Computed values

GGA-PBEsol gives Zr3TaC2N2 (space group R-3m) (-1% biaxial strain in the (0001) plane) a cell volume per atom of 12 Å3/atom. HSEsol predicts that Fe5Co2Ni5 (space group C2/m) (+3.38% shear strain between [010] and [001]) has a total magnetic moment per atom of 1.9 μ_B/atom. Experiment gives AgAlSe2 (I-42d) a volume of 23.83 Å³/atom (diffraction). PET-MAD-S 1.6 (machine-learned potential) predicts that AgAlSe2 (space group P-4m2) has a cell volume per atom of 25 Å3/atom. Experimentally, Bi2O2Se (I4/mmm) has an electron mass of 0.37 m_e (along c). HSE06 hybrid DFT predicts that Bi2O2Se (space group I4/mmm) has an electron effective mass m* of 0.19 mₑ. PET-MAD-S 1.6+D3(BJ) (machine-learned potential) gives In2Ga3Al3As8 (space group P3m1) (P3m1 order with 20% unlike pairs) a cell volume per atom of 24 Å3/atom. HISS gives C10H18Br2N4S2Sn (space group P-1) (+2.4% uniaxial strain along [010]) (remark: doubtful: the cells may differ in a second way, such as a distortion that only some of them made, so their differences needn't come from the stated change) an electron effective mass m* of 2.11 mₑ. GGA-PBEsol predicts that CuSb (space group P2_1/m) (at 8 GPa) has a cell volume per atom of 17 Å3/atom. HSE06 hybrid DFT predicts that Sr3Y2Cu2O5Se2 (space group I4/mmm) (on the lattice of Sr3Sc2Cu2O5Se2) has a theoretical min. direct gap of 2.444 eV. In the lab, unstrained ZnGeP2 (I-42d) shows a volume of 20.05 Å³/atom (diffraction). GGA-PBEsol predicts that chalcopyrite ZnGeP2 (space group I-42d) (+3% uniaxial strain along [110]) has a cell volume per atom of 20 Å3/atom. v2-sregTM gives ZrTiZnGa (space group I-4m2) (-1.2% biaxial strain in the (001) plane) an electronic density of states near the Fermi level (within about 0.2 eV) of 0.792 states/eV per atom and a mean Fermi speed of 3.248 10⁵ m/s. r2SCAN meta-GGA predicts that Ge5Si2 (space group R3m) (at 1.5 GPa) has a harmonic average of the effective mass of holes over crystal directions of 0.114 mₑ. When HgS (F-43m) is measured, the formation enthalpy is -53.55 kJ/mol (black, 298.15 K). vdW-DF3-opt1 gives beta-HgS (space group F-43m) a heat of formation of -0.2 eV atom⁻¹.